Stillinger-Weber (force field) predicts that Cd3Hg2SSe4 in R3m, #160 has a lowest Γ-point phonon frequency excluding acoustic modes (imaginary reported as negative) of 33.54 cm^-1.
GGA-PBEsol gives GaFeMn in Pnma, #62 (remark: without LO-TO splitting) a highest-frequency Γ mode without LO–TO splitting of 297 cm^-1.
B1WC gives PdRuHf2P2 in P-4m2, #115 a calculated band gap of 1.44 eV.
BEEF-vdW predicts that CCl3F3Si in C2/m (remark: doubtful) has an electron effective mass m* of 1.42 m₀.
HSE06+D3(BJ) gives rhombohedral As (+1.5% [11-20] uniaxial strain) (remark: doubtful: the k-mesh, or the interpolation on it, may be too coarse) a mean density of states in a window of roughly ±0.2 eV centred on EF of 0.036 states/eV per atom.
PBEsol+U+SOC predicts that PrRbSe2 in R-3m, #166 (at 0.5 gigapascals) has a highest spin moment of any atom of 1.854 μB and a max. abs. orbital moment on a single atom of 2.275 μB.
MS-PBEl predicts that hexagonal Mn3Ge in P63/mmc (+1.5% uniaxial strain along [0001], other dimensions held) has a calculated band gap of 0.00 eV. In the lab, unstrained Mn3Ge (phase not stated) shows a band gap of 0 eV (a metal, no gap).
CHGNet 0.3.0+D3(BJ) (machine-learned potential) gives WS2 in P-6m2 a cell volume per atom of 18.5 Å3/atom. In experiments on WS2 (R3m), the volume is 17.74 Å³/atom (diffraction).
WC predicts that Mn3SnSTe3 in P3m1, #156 has a highest spin moment of any atom of 4.603 μB.
r2SCAN-L predicts that AgCu2Cl4 in P-42m (remark: doubtful: it includes the strain energy of another functional's geometry) has an E_f of -0.62 eV/atom.
PET-OMat-S (machine-learned potential) gives NbHfCGe in P-3m1, #164 ((11-20)-plane biaxial strain: -2.4%) an energy relative to the unstrained structure of 20.50 meV/atom and an average of the two in-plane principal stresses (tension taken as positive) of -9.136 GPa.
rSCAN predicts that Al2InTlPo4 in P4/mcc, #124 (remark: doubtful: it includes the strain energy of another functional's geometry) has an energy difference ΔE with respect to the I422 ordered configuration of -0.630 meV/atom.